formula  space group  system  method  remark  result  experiment
CaAl2Si2-type Cd₂BaAs₂  P-3m1, trigonal  -  r²SCAN+D3(BJ)  -  theoretical widest band gap in the vicinity of the Fermi level 0.658 eV; theoretical electronic gap between occupied and empty levels 0.658 eV  band gap = 0.73 eV (powder, photoluminescence)
tetragonal NbTaK₂O₆  P4/mmm, tetragonal  neutral O monovacancy (V_O) (next to 2 Ta), 30 atoms per supercell  PBEsol  doubtful: the moment doesn't fit the electron count, so bands are partly filled on this k-mesh  theoretical widest band gap in the vicinity of the Fermi level 1.756 eV; theoretical electronic gap between occupied and empty levels 0.000 eV  undoped KTa0.5Nb0.5O3 (alloy): band gap = 3.6 eV
low-temperature lithium arsenate  -  Cl-on-O substitution (Cl_O) (site 3 of 3), 1-in-16 replacement  HSE06@PBE  -  theoretical widest band gap in the vicinity of the Fermi level 3.158 eV; theoretical electronic gap between occupied and empty levels 1.585 eV; total spin magnetic moment of the cell 1 μB; largest local magnetic moment (spin contribution) 0.218 μB  -
monoclinic BiSb₃Se₃Te₃  Cm, monoclinic  neutral antisite Bi on the Se sublattice (Bi_Se) (next to 3 Bi and 3 Sb), 30 atoms per supercell  HSE06  -  theoretical widest band gap in the vicinity of the Fermi level 0.409 eV; theoretical electronic gap between occupied and empty levels 0.000 eV  -
CsCl-type cesium iodide  -  neutral I self-interstitial (Iᵢ), 32 atoms per supercell  HSE06  -  theoretical widest band gap in the vicinity of the Fermi level 2.293 eV; theoretical electronic gap between occupied and empty levels 1.020 eV; largest local magnetic moment (spin contribution) 0.316 μB  undoped CsI (B2 (CsCl-type), Pm-3m): band gap = 6.3 eV
NaYS2  R-3m  -  LDA  -  theoretical widest band gap in the vicinity of the Fermi level 2.178 eV; theoretical electronic gap between occupied and empty levels 2.178 eV  NaYS2 (R-3m): band gap = 4.01 eV (doped, band edge in photoluminescence excitation)
orthorhombic WTiO₅  Pmc2₁, orthorhombic  -  LDA  -  theoretical widest band gap in the vicinity of the Fermi level 2.111 eV; theoretical electronic gap between occupied and empty levels 2.111 eV  -
BiSbSe₃  -  isolated sheet  PBE  -  theoretical widest band gap in the vicinity of the Fermi level 0.746 eV; theoretical electronic gap between occupied and empty levels 0.746 eV  -
InGa3Se2S2  P3m1  -  PBE+D3(BJ)  -  theoretical widest band gap in the vicinity of the Fermi level 0.971 eV; theoretical electronic gap between occupied and empty levels 0.971 eV  -
orthorhombic Ti₃PbO₈  Cmmm, orthorhombic  neutral Ti monovacancy (V_Ti) (site 1 of 2), 24 atoms per supercell  PBE  -  theoretical widest band gap in the vicinity of the Fermi level 1.225 eV; theoretical electronic gap between occupied and empty levels 0.000 eV  -
rhombohedral ordered SnS₁.₇₅Te₀.₂₅  R3m, rhombohedral  -  HSE06@PBE  -  theoretical widest band gap in the vicinity of the Fermi level 0.815 eV; theoretical electronic gap between occupied and empty levels 0.815 eV  -
rhombohedral GeSi₂N₄  R3m, rhombohedral  Sb-on-Ge substitution (Sb_Ge) (4-fold site), 1-in-4 replacement  GFN1-xTB (tight binding)  doubtful  theoretical widest band gap in the vicinity of the Fermi level 1.090 eV  -
YScAlN3  P3m1  neutral Sc vacancy, 24-atom cell  HSE06  doubtful  theoretical widest band gap in the vicinity of the Fermi level 1.002 eV; total spin magnetic moment of the cell 2.997 μB; largest local magnetic moment (spin contribution) 0.331 μB  -
WSSe  P3m1  -  LDA  -  theoretical widest band gap in the vicinity of the Fermi level 0.542 eV; theoretical electronic gap between occupied and empty levels 0.542 eV  WSSe (P3m1): optical gap = 1.89 eV (film, 1 layer, 4 K, reflectance contrast and photoluminescence)
sodium sulfate (V)  -  neutral O self-interstitial (Oᵢ), 28 atoms per supercell  BLYP  -  theoretical widest band gap in the vicinity of the Fermi level 3.983 eV; theoretical electronic gap between occupied and empty levels 3.983 eV  -
Sc2O2S  P63/mmc  neutral Sc vacancy, 30-atom cell  rSCAN  -  theoretical widest band gap in the vicinity of the Fermi level 2.393 eV; theoretical electronic gap between occupied and empty levels 0.000 eV  -
Hf₃S₄Se₂  -  isolated sheet  HSE06@PBE  -  theoretical widest band gap in the vicinity of the Fermi level 1.667 eV; theoretical electronic gap between occupied and empty levels 1.667 eV  -
orthorhombic antimony selenobromide  Pnma, orthorhombic  -  PBE+D3  -  theoretical widest band gap in the vicinity of the Fermi level 1.251 eV; theoretical electronic gap between occupied and empty levels 1.251 eV  band gap = 1.84 eV (SbSI type)
orthorhombic Ta₂LiRbO₆  Pmm2, orthorhombic  F-on-O substitution (F_O) (next to 2 Ta), with 16.7% fluorine  AM05  -  theoretical widest band gap in the vicinity of the Fermi level 2.146 eV; theoretical electronic gap between occupied and empty levels 0.000 eV  -
monoclinic InScSi₂O₇  C2, monoclinic  -  PBE0+D3(BJ)-ATM  -  theoretical widest band gap in the vicinity of the Fermi level 6.241 eV; theoretical electronic gap between occupied and empty levels 6.241 eV  -
hexagonal silicon carbide  P-6m2, hexagonal  -  HSE06@PBE  -  theoretical widest band gap in the vicinity of the Fermi level 2.454 eV; theoretical electronic gap between occupied and empty levels 2.454 eV  SiC (phase not stated): band gap = 3.26 eV
molybdenite (molybdenum disulfide)  P6₃/mmc, hexagonal  at a (0001) biaxial strain of +0.75%  HSE06  -  theoretical widest band gap in the vicinity of the Fermi level 1.276 eV; theoretical electronic gap between occupied and empty levels 1.276 eV  -
trigonal Ga₃InSe₃S  P3m1, trigonal  Sb-on-Se substitution (Sb_Se) (site 3 of 3), 1-in-12 replacement  HSE06  doubtful  theoretical widest band gap in the vicinity of the Fermi level 0.745 eV; total spin magnetic moment of the cell 0.500 μB; largest local magnetic moment (spin contribution) 0.122 μB  -
stishovite (SiO2)  P42/mnm  -  HSE06@PBE  -  theoretical widest band gap in the vicinity of the Fermi level 7.514 eV; theoretical electronic gap between occupied and empty levels 7.514 eV  optical gap = 8.75 eV (single crystal, 290 K, optical absorption threshold)
rhombohedral AlZnScO₄  R3m, rhombohedral  -  PBE0  -  theoretical widest band gap in the vicinity of the Fermi level 5.944 eV; theoretical electronic gap between occupied and empty levels 5.944 eV  -
orthorhombic ordered Hf₀.₇₅Zr₀.₂₅O₂  Amm2, orthorhombic  -  PBE0@PBE  -  theoretical widest band gap in the vicinity of the Fermi level 7.146 eV; theoretical electronic gap between occupied and empty levels 7.146 eV  -
zinc blende aluminum phosphide  F-43m, cubic  -  PBE  -  theoretical widest band gap in the vicinity of the Fermi level 1.623 eV; theoretical electronic gap between occupied and empty levels 1.623 eV  band gap = 2.45 eV (zincblende, 298 K, indirect)
α-quartz germanium dioxide  -  neutral O monovacancy (V_O), 27 atoms per supercell  r²SCAN  -  theoretical widest band gap in the vicinity of the Fermi level 3.278 eV; theoretical electronic gap between occupied and empty levels 3.278 eV  undoped GeO2 (hexagonal, quartz type, P3121): band gap = 6.6 eV
monoclinic Ga2S3  Cc  -  HSE06@PBE  -  theoretical widest band gap in the vicinity of the Fermi level 2.597 eV; theoretical electronic gap between occupied and empty levels 2.597 eV  band gap = 3.2 eV
BaSrTi2O6  P4mm  neutral Ti vacancy (6-fold site), 30-atom cell  PBE  doubtful: the moment doesn't fit the electron count, so bands are partly filled on this k-mesh  theoretical widest band gap in the vicinity of the Fermi level 1.511 eV; theoretical electronic gap between occupied and empty levels 0.000 eV  Ba0.5Sr0.5TiO3 (alloy, Pm-3m): optical gap = 3.05 eV (film, spin-coated at 5500 rpm on Si, annealed at 850 C, Tauc plot from reflectance)
tetragonal SnZrBa₂O₆  P4/mmm, tetragonal  -  HSE06@PBE  -  theoretical widest band gap in the vicinity of the Fermi level 5.388 eV; theoretical electronic gap between occupied and empty levels 5.388 eV  BaZr0.5Sn0.5O3 (alloy, Pm-3m): band gap = 4.2 eV (UV-vis diffuse reflectance at room temperature)
rhombohedral Al₂GaInO₆  R3, rhombohedral  neutral antisite In on the Al sublattice (In_Al) (site 1 of 2), 40 atoms per supercell  HSE06@PBE  -  theoretical widest band gap in the vicinity of the Fermi level 4.489 eV; theoretical electronic gap between occupied and empty levels 4.489 eV  -